With r2SCAN+rVV10, we obtain for the (110) surface of SnCoGe in F-43m (10.4 Å film) a calculated energy gap of 0.0 eV. Calculations on a sheet of Bi2Sb2S3Se3 in Pmc21 (1 layer) with r2SCAN+D3(BJ) yield a calculated energy gap of 1.2 eV. Calculations on the GdCuO2(11-20) surface in #166 (7.2 Å film) with DFT (r2SCAN) yield a calculated energy gap of 2.2 eV. Calculations on ZrMo4 in I4/m with DFT (LDA) yield a calculated energy gap of 0.0 eV. Calculations on the Zr3O(11-20) surface in #182 (5.6 Å film) with DFT-PBEsol yield a calculated energy gap of 0.0 eV. Calculations on MgTiIrGa in #216 with DFT-PBEsol yield a calculated energy gap of 1.0 eV. With hybrid DFT (HSE06), we obtain for the NbPd2(100) surface in #139 (6.7 Å film) a calculated energy gap of 0.0 eV. With hybrid DFT (HSE06), we obtain for the RbSb(010) surface in #14 (10.7 Å film) a calculated energy gap of 0.2 eV. In the lab, bulk RbSb (P212121) shows a band gap of 0.88 eV. Calculations on the HfZrAg(110) surface in #107 (11.3 Å film) with HISS yield a calculated energy gap of 0.0 eV. With DFT-PBEsol, we obtain for Al2Ga2Se3S2 in #8 a calculated energy gap of 0.0 eV. With hybrid DFT (HSE06), we obtain for the copper indium ditelluride(100) surface in #31 (8.8 Å film) a calculated energy gap of 1.3 eV. Experiment gives bulk CuInTe2 (I-42d) a band gap of 1.06 eV. Calculations on Mn3Ni in #139 with OFR2 (remark: doubtful) yield a calculated energy gap of 0.0 eV. With DFT-PBEsol, we obtain for ordered Zr0.75Ti0.25O2 in #6 a calculated energy gap of 2.8 eV. With optB86b-vdW, we obtain for TiPdZnAl in #216 a calculated energy gap of 0.0 eV. With HSE12s, we obtain for the Hf2Ni3CuAl2(11-20) surface in #156 (8.2 Å film) a calculated energy gap of 0.0 eV. Calculations on the uranium monoarsenide(110) surface in #221 (12.2 Å film) with DFT-PBEsol yield a calculated energy gap of 0.0 eV. Experiment gives bulk UAs (Fm-3m) a band gap of 0 eV (a metal, no gap).